First-principles data

Calculations on a (100) slab of tetragonal Ga1 Hf1 Pd1 Ru1 [I$\bar{4}$m2, no. 119] (6.3 Å thick film) with PET-OMAD-S (machine-learned potential) yield a surface energy γ of 1.84 J m⁻².
With r2SCAN+D3(BJ), we obtain for indium replacing germanium (In$_{Ge}$) in orthorhombic Ge2 N2 O1 [Cmc2$_1$, no. 36] (site fraction 1/16) a cell spin magnetic moment of 1 μ_B and a highest spin magnetic moment among all atomic sites of 0.239 μ_B.
With GGA-PBEsol, we obtain for orthorhombic Ca3 Li3 Sn1 Zn5 [Imm2, no. 44] a ρ$_{calc}$ of 3.997 g/cc, a nearest-neighbor distance averaged over all atoms of 2.792 Å, a lattice parameter a of 4.761 Å, a lattice constant b of 14.58 Å, a lattice parameter c of 7.022 Å and a mean bond length at the Ca site for 14-fold coordination of 3.206 Å.
Calculations on a (110) slab of cubic Co1 Fe1 [Pm$\bar{3}$m, no. 221] (4.0 Å thick film) with TM yield a density of states within about 0.2 eV of the Fermi energy of 0.727 states/eV per atom, a spin polarization near the Fermi level of -59.90 % and a highest spin magnetic moment among all atomic sites of 2.825 μ_B.
Calculations on lithium replacing silver (Li$_{Ag}$) in tetragonal Ag1 Ga2 In1 [P4/mmm, no. 123] (site fraction 1/8) with HSE06 hybrid DFT (remark: doubtful) yield a substitution energy of -0.55 eV.
Calculations on KHTeOF4 [P21] with GGA-PBEsol yield a calculated largest gap near E$_F$ of 5.104 eV and a calculated HOMO-LUMO gap of 5.104 eV.
Calculations on carbon replacing nitrogen (C$_{N}$) (5-fold site) in hexagonal Mg3 N2 [P6$_3$/mmc, no. 194] (site fraction 1/28) with PET-OMat-S+D3(BJ) (machine-learned potential) yield a substitution energy of 4.46 eV.
Calculations on a neutral missing hafnium atom (v$_{Hf}$) in rhombohedral Hf1 N4 Sr1 Zr2 [R3m, no. 160] (32-site supercell) with HSE06 hybrid DFT yield a density of states within about 0.4 eV of the Fermi energy of 0.146 states/eV per atom.
Calculations on a neutral missing selenium atom (v$_{Se}$) (site 4 of 4) in monoclinic Cd5 Hg1 Se4 Te2 [Cm, no. 8] (36-atom supercell, referenced to the pure elements) with r2SCAN-L (remark: doubtful: it includes the strain energy of another functional's geometry) yield a defect formation enthalpy ΔH$_f$ of 2.67 eV.
With GGA-PBEsol, we obtain for tin replacing magnesium (Sn$_{Mg}$) in cubic Ba3 Mg1 O1 [Pm$\bar{3}$m, no. 221] (site fraction 1/8) a density of states within about 0.4 eV of the Fermi energy of 0.890 states/eV per atom.
With PET-MAD-S 1.6 (machine-learned potential), we obtain for L12 Pt$_3$In a heat of formation of -0.44 eV/atom.
With r2SCAN meta-GGA, we obtain for the (10-10) surface of Ti2CoGa3 [P63/mmc] (8.7 Å film) a workfunction of 4.00 eV.
With r2SCAN+SOC, we obtain for Sc6InGa [P4/mmm] a density of states within about 0.4 eV of the Fermi energy of 1.359 states/eV per atom.
With rVV10, we obtain for a sheet of Sn3Se3S [P21/m] (1 layer) a VBM depth below vacuum of 5.12 eV.
With HSEsol, we obtain for a (11$\bar{2}$0) slab of Cu1 O2 Sc1 (≈10 Å thick, Sc → Al substitution at the outermost Sc sites) a VBM depth below vacuum of 6.05 eV.
With r2SCAN meta-GGA, we obtain for the (001) surface of LaPdGe2 [Cmcm] (8.8 Å film) a workfunction of 3.82 eV.
With GGA-PBEsol, we obtain for monoclinic As1 Ge1 P1 Zn1 [Cc, no. 9] (remark: doubtful) a conduction-band effective mass of 0.06 m₀.
Calculations on monoclinic P1 Sb1 Sn1 Zn1 [Cc, no. 9] with HSE06 hybrid DFT yield a smallest interatomic separation of 2.395 Å.
With PET-OMat-S (machine-learned potential), we obtain for monoclinic C3 Lu1 Sc3 [Cc, no. 9] an isotropic shear modulus μ (Hill approximation) of 46.59 GPa, a VRH Young's modulus of 119.0 GPa, a highest phonon frequency at q = 0 for the cell used in the calculation of 581.5 1/cm, a formation energy referenced to the I$\bar{4}$3d phases of Sc$_4$C$_3$ and Lu$_4$C$_3$ of 9.056 meV per atom, a Poisson's ratio (Voigt–Reuss–Hill average) of 0.277 and a longitudinal wave velocity of the polycrystalline aggregate of 5.116 km/s.
Calculations on monoclinic Ba1 Bi4 O8 Sr1 [Cm, no. 8] with MACE-MPA-0+D3(BJ) (machine-learned potential) yield a volume per atom of 19.1 A^3/atom.
With GGA-PBEsol, we obtain for the (11-20) surface of LaNiSb [P63/mmc] (8.7 Å film) a surface energy γ of 1.21 J m⁻².
With HSE06 hybrid DFT, we obtain for a neutral Hf-on-Rh antisite in Hf3Rh2In3 [P31m] (48-atom cell) a density of states within about 0.4 eV of the Fermi energy of 0.404 states/eV per atom.
With GGA-PBEsol, we obtain for a neutral missing arsenic atom (v$_{As}$) in monoclinic CsH$_6$AsC$_2$Se$_2$ [C2/c, no. 15] (48-atom supercell, referenced to the pure elements) a defect formation enthalpy ΔH$_f$ of 1.63 eV.
With LC-ωPBE, we obtain for BeO [P42/mnm] a calculated largest gap near E$_F$ of 14.90 eV and a calculated HOMO-LUMO gap of 14.90 eV. Experiment gives BeO (wurtzite, P63mc) a band gap of 10.6 eV.
With MACE-MPA-0 (machine-learned potential), we obtain for rhombohedral Mg1 Sr1 Zn2 [R$\bar{3}$m, no. 166] an elastic tensor component C$_{44}$ of 16.09 GPa, a Poisson's ratio (Voigt–Reuss–Hill average) of 0.277, a longitudinal wave velocity of the polycrystalline aggregate of 3.708 km/s, a polycrystalline shear wave velocity of 2.061 km/s and a Debye temperature from elastic constants of 230.6 K.
Calculations on the (100) surface of NaLiSeO4 [I-4] (13.2 Å film) with r2SCAN+D3(BJ) yield a VBM depth below vacuum of 7.78 eV.
Calculations on CsRb2Au3As2 [R-3m] with r2SCAN meta-GGA yield a lattice parameter a of 6.436 Å and a lattice parameter c of 20.82 Å.
With r2SCAN meta-GGA, we obtain for CoRhPtAl4 [C2/m] a mean bond length at the Co site for 11-fold coordination of 2.601 Å and a mean bond length at the Rh site for 11-fold coordination of 2.645 Å.
Calculations on Hf2CuGe [P21/m] with GGA-PBEsol yield a bulk modulus B of 148 GPa.
With HISS, we obtain for tetragonal Mg25 Mn2 Se27 [I$\bar{4}$m2, no. 119] (intermediate pair) a calculated largest gap near E$_F$ of 3.820 eV, a calculated HOMO-LUMO gap of 3.820 eV, a cell spin magnetic moment of 10 μ_B and a highest spin magnetic moment among all atomic sites of 4.598 μ_B.
With HISS, we obtain for a (11$\bar{2}$0) slab of hexagonal Hf3 O1 [P6$_3$22, no. 182] (13.8 Å thick film) (remark: doubtful: it includes the strain energy of another functional's geometry) a surface energy γ of 2.80 J m⁻².
With DFT-LDA, we obtain for phosphorus replacing gallium (P$_{Ga}$) (6-fold site) in orthorhombic Ca2 Ga2 O5 [Ima2, no. 46] (site fraction 1/8) (remark: doubtful: it includes the strain energy of another functional's geometry) a substitution energy of 2.76 eV.